Calculated properties

With PBEsol, we obtain for Cd3MgS2Se2 in R3m (+2% biaxial strain in the (0001) plane, other dimensions held) (remark: doubtful: the gap is so narrow that the bands may be crossed or inverted) a calculated VBM–CBM gap of 0.1 eV.
Calculations on MgMn2Hg2Te5 (magnesium manganese mercury telluride) in Imm2 with r²SCAN+rVV10 (remark: not the ground state) yield a calculated VBM–CBM gap of 0.6 eV.
Calculations on AlKSiO4 in I-4 with RS-DDH yield a calculated VBM–CBM gap of 8.7 eV.
With r²SCAN+SOC, we obtain for intermetallic BaNiSn2 in R-3m a calculated VBM–CBM gap of 0.0 eV.
Calculations on Sc3As2S in P-3m1 with mBEEF yield a calculated VBM–CBM gap of 0.0 eV.
Calculations on CsSrBiBr6 in P312 (+1.6% biaxial strain in the (11-20) plane) with PBEsol+D3(BJ) yield a calculated VBM–CBM gap of 3.6 eV.
With HSE06, we obtain for TaAsO5 in P4/nmm (-1.2% uniaxial strain along [110]) a calculated VBM–CBM gap of 5.6 eV.
Calculations on MgCdTe2 (magnesium cadmium telluride) in P4/mmm with HSEsol yield a calculated VBM–CBM gap of 0.0 eV.
Calculations on intermetallic ZnZr3 in Cmcm (on the lattice of MgZr3) with HSE06 yield a calculated VBM–CBM gap of 0.0 eV.
With HSE12s, we obtain for body-centered cubic Pb a calculated VBM–CBM gap of 0.0 eV. Experimentally, Pb (phase not stated) has a band gap of 0 eV (a metal, no gap).
Calculations on ZnAl2Se4 (zinc aluminum selenide) in P-42m (+1.5% uniaxial strain along [110], other dimensions held) with HISS yield a calculated VBM–CBM gap of 3.4 eV. Experimentally, ZnAl2Se4 (I-4) has a band gap of 3.52 eV (at 13 K, by optical spectroscopy, on a single crystal).
Calculations on HgMg3S3Se in Cm with PBEsol yield a calculated VBM–CBM gap of 1.5 eV.
With AM05, we obtain for GaPTe2 in R-3m a calculated VBM–CBM gap of 0.0 eV.
Calculations on Hf3VN4 (hafnium vanadium nitride) in Pmm2 with HSE03+SOC yield a calculated VBM–CBM gap of 0.0 eV.
With HSE12s, we obtain for intermetallic Pd8Ag in I4/mmm a calculated VBM–CBM gap of 0.0 eV.
Calculations on Rb2SnMg2Te4 (rubidium tin magnesium telluride) in C2/m with HSEsol yield a calculated VBM–CBM gap of 1.6 eV.
With rev-vdW-DF2, we obtain for intermetallic MoPd2Au2 in P-3m1 a calculated VBM–CBM gap of 0.0 eV.
Calculations on Cs2NaZnF6 in Fm-3m (at 16 GPa) with HSEsol yield a calculated VBM–CBM gap of 0.0 eV.
With HSE03, we obtain for RbLi2ScP2 in P-3m1 a calculated VBM–CBM gap of 1.4 eV.
Calculations on CdSnPAs in I212121 (+1% biaxial strain in the (100) plane) with HISS yield a calculated VBM–CBM gap of 1.1 eV.
With HSE06, we obtain for stannite HgCu2SiTe4 in I-42m (+3% biaxial strain in the (110) plane) a calculated VBM–CBM gap of 0.5 eV.
Calculations on BaCaTe2 in P4/mmm (on the lattice of SrCaTe2) with r²SCAN0 yield a calculated VBM–CBM gap of 3.0 eV.
Calculations on VNiSb (vanadium nickel antimonide) in F-43m (at 2.5 GPa) with r2SCAN yield a calculated VBM–CBM gap of 0.0 eV.
With r2SCAN, we obtain for Li6YLuAs4 (lithium yttrium lutetium arsenide) in C2/m a calculated VBM–CBM gap of 0.5 eV.
Calculations on orthorhombic SiS2 (-1.5% uniaxial strain along [100]) with HSE06+D3 yield a calculated VBM–CBM gap of 4.0 eV.
Calculations on Li2SrSiTe4 in I222 with PBEsol yield a calculated VBM–CBM gap of 0.4 eV.
With DD-r²SCANH, we obtain for GaBr2I in P-1 (at 4 GPa) a calculated VBM–CBM gap of 4.2 eV.
With HSE06, we obtain for Pb5Ge2Si3 in Imm2 a calculated VBM–CBM gap of 0.0 eV.
With r²SCAN+D3(BJ), we obtain for Mo2W2Se3S5 in Cm a calculated VBM–CBM gap of 1.0 eV.
With MVS, we obtain for TiMoSi (titanium molybdenum silicide) in P4/nmm a calculated VBM–CBM gap of 0.0 eV.
Calculations on TiRhBi in F-43m with DD-RSH-CAM yield a calculated VBM–CBM gap of 1.0 eV.
With HSE06, we obtain for MgHg4STe4 in I-4m2 (at 6 GPa) a calculated VBM–CBM gap of 0.8 eV.